Computed values

Compound  Space group  Case  Functional  Cell volume per atom [Å^3/atom]  expt.
C₅Ge₃Si₄Sn₄  P3m1, trigonal  -  LDA  16.4  -
B₅GaN₃Sb₃  P6̄m2, hexagonal  -  optB88-vdW  16.0  -
GeN₄SiZn₂  P2₁, monoclinic  (100) plane strained biaxially by +3%  PET-OMat-S (machine-learned potential)  11.6  -
AlAs₄In₆Sb₃  R3m, rhombohedral  (0001) plane strained biaxially by -2%  PET-OMat-S (machine-learned potential)  30.8  -
BBe₂F₂KO₃  R32, rhombohedral  uniaxially strained by +1.6% along [112̄0]  PBEsol  11.9  unstrained BBe2F2KO3 (R32): volume 11.78 Å³/atom (diffraction)
GeNi₂Si  Pmn2₁, orthorhombic  uniaxially strained by +2.4% along [001]  PET-OMat-S (machine-learned potential)  12.9  -
baddeleyite-type hafnium oxide  -  -  PBE  11.8  volume 11.53 Å³/atom (diffraction)
CdHg₄S₅  R3m, rhombohedral  -  Stillinger-Weber (force field)  25.1  -